First-principles data

LiGe(1 1 0) slab (I41/a, no. 88), 7.0 Å thick film by PBE -> density of states within about 0.2 eV of the Fermi energy 0.322 states/eV per atom
AlGaInN3 (P3m1, no. 156), C atom occupying a N lattice site (C_N) (next to 1 Ga and 3 In), site fraction 1/18 by PBEsol -> a 3.262 Å, lattice parameter c 16.20 Å, average of the 4 shortest interatomic distances from the doping site 2.067 Å, change in average atomic volume 0.412 %
chalcopyrite ZnGeP2(1 1 0) slab, 7.8 Å thick film by PBEsol -> calculated minimum vertical band gap 1.057 eV [measured: bulk ZnGeP2 (I-42d): smallest direct gap 2.39 eV (300 K, reflectance spectra)]
InTe (I4/mcm), (101) surface, 5.4 Å film by HSEsol -> calculated band gap 1.0 eV [measured: bulk InTe (I4/mcm): band gap 0.22 eV (polycrystal, optical absorption)]
alpha-GeTe(11-20) slab (R3m, no. 160), 8.3 Å thick film by PBE -> conduction band minimum below the vacuum level 3.8 eV [measured: GeTe (R3m): electron affinity 4.2 eV (2e+20 carriers per cm³, from Al-Al2O3-GeTe junction, tunnelling)]
NiCoSi2(0 1 0) slab (Pmc21, no. 26), 11.6 Å thick film by PBE -> density of states within about 0.2 eV of the Fermi energy 0.513 states/eV per atom
Al2InSb3 (I-4m2, no. 119), neutral interstitial H (H_i), 30 atoms/cell by HSE06 -> calculated electronic gap between occupied and empty levels 0.690 eV, total magnetic moment per cell 1 μB, max. atomic spin moment m_s 0.233 μB
ordered Ga0.5Al0.5N (P3m1, no. 156), neutral Ga vacancy defect (Vac_Ga) (site 2 of 2), 32 atoms per supercell, pure elements as reference by PBE (remark: doubtful: it includes the strain energy of another functional's geometry) -> defect formation energy 7.0 eV
ordered Al0.75In0.25 (Pm-3m, no. 221) by PET-MAD-S 1.6 (machine-learned potential) -> V/N 18 Å³/atom
Ga4P3N (P-43m, no. 215) by LDA -> energy relative to the composition-weighted average of GaP and GaN in their F-43m forms 157.4 meV/atom
TaAs (I41md), (110) surface, 4.9 Å film by r2SCAN -> surface energy per unit area 1.6 J/m2
AlBN2 (Cm), (010) surface, 4.1 Å film by optB88-vdW -> conduction band minimum below the vacuum level 3.8 eV